TaNb3Se8 (R3m) by MACE-MPA-0 (machine-learned potential) (remark: doubtful: it includes the strain energy of another functional's geometry) → mixing enthalpy with respect to R3m TaSe2 and R3m NbSe2 -3.097 meV/atom
TaCo2Cu (Fm-3m), Nb substituting for Ta, 1 in 8 by r2SCAN-L → D(E) averaged from about 0.4 eV below to about 0.4 eV above E_F 0.497 states/eV per atom
Ti3ZnC2 (P6_3/mmc) by r2SCAN meta-GGA → a 3.064 Å, lattice parameter c 18.53 Å; vs observed: a = 3.094, c = 18.721 Å (powder XRD)
Al3AsSb2 (I-4m2) by HISS → CBM effective mass 0.22 m₀
CaV2O5 (P2_1/m), Ag_V defect, 1 out of 8 by HSE06 hybrid DFT → mean separation between the doped site and its nearest neighbour (NN) 2.086 Å, ΔV/V (per-atom volumes) 1.840 %
Pt4Pd4Zn (I4/mmm), (110) surface, 17.4 Å film by WC → D(E) averaged from about 0.2 eV below to about 0.2 eV above E_F 1.248 states/eV per atom
Mg6GaSn (P4/mmm), Al_Sn defect, 1 out of 8 by DFT (PBEsol) → D(E) averaged from about 0.4 eV below to about 0.4 eV above E_F 0.367 states/eV per atom
BeCdSe2 (P-4m2), F_i[0] defect, 32-site supercell by HSE06 hybrid DFT → calculated largest spacing between adjacent energy levels near the Fermi level 2.449 eV, calculated HOMO-LUMO gap 0.000 eV
GeSi7 (Pmn2_1), V_Si[0] defect (site 6 of 7), 32-atom simulation cell, Si-rich chemical potentials by DFT-LDA (remark: doubtful: it includes the strain energy of another functional's geometry) → E_form 3.41 eV
Ag5Cu6Al (Cm), Ag_Cu[0] defect (site 1 of 6), 36-site supercell by r2SCAN meta-GGA (remark: doubtful) → D(E) averaged from about 0.4 eV below to about 0.4 eV above E_F 0.260 states/eV per atom
CoAuCuSn3 (10-10) surface (P-3m1), d_slab = 3.5 Å by r2SCAN meta-GGA → γ_surf 0.88 J/m^2
Ge3Si2C (11-20) surface (P3m1), d_slab = 9.3 Å by r2SCAN meta-GGA → E_vac − E_CBM 4.61 eV
ZrW2MoN2 (P4mm) by optB86b-vdW (remark: doubtful: it includes the strain energy of another functional's geometry) → heat of formation -0.26 eV atom⁻¹
ZrGeO4 (I41/a), Si substituting for O, 12.5% Si by HSE06 hybrid DFT → calculated largest spacing between adjacent energy levels near the Fermi level 3.150 eV, calculated HOMO-LUMO gap 3.150 eV
Au4SnSiSb2 (Imma) by HSE06 hybrid DFT → D(E) averaged from about 0.4 eV below to about 0.4 eV above E_F 0.366 states/eV per atom
Nb4Sn3 (101) surface (I4/mmm), d_slab = 3.5 Å by r2SCAN meta-GGA → nearest-neighbor distance averaged over all atoms 2.705 Å, z_max − z_min of the slab's atomic positions 2.260 Å, min. internuclear distance 2.603 Å
SrCaZn2Si2 (11-20) surface (P-3m1), d_slab = 6.3 Å by BEEF-vdW (remark: doubtful: it includes the strain energy of another functional's geometry) → γ_surf 1.07 J/m^2
BaSrNiPtPb6 (Amm2) by DFT-LDA (remark: doubtful: it includes the strain energy of another functional's geometry) → heat of formation -0.38 eV atom⁻¹
RbGeF2Cl (010) surface (P2_1/m), d_slab = 15.0 Å by HSE06 hybrid DFT → calculated lowest direct bandgap 4.690 eV
Ni2VPO7 (Cm) by r2SCAN-L → max. atomic spin moment m_s 1.646 μB
InGaPAs (Pmm2), (010) surface, 14.2 Å film by HISS → calculated lowest direct bandgap 1.706 eV
Sr4BiP2 (I-42d) by HSE03 → elastic constant C33 79.82 GPa, elastic constant C44 9.49 GPa, Voigt-Reuss-Hill Poisson ratio ν_VRH 0.340
CGeSi3 (Imm2) by DFT (PBEsol) → heat of formation 0.17 eV atom⁻¹
CuCo2Te4 (I4_1/amd), Te_Cu[0] defect, pure-element reservoirs, 28-atom supercell by r2SCAN-L (remark: doubtful: it includes the strain energy of another functional's geometry) → E_form 2.79 eV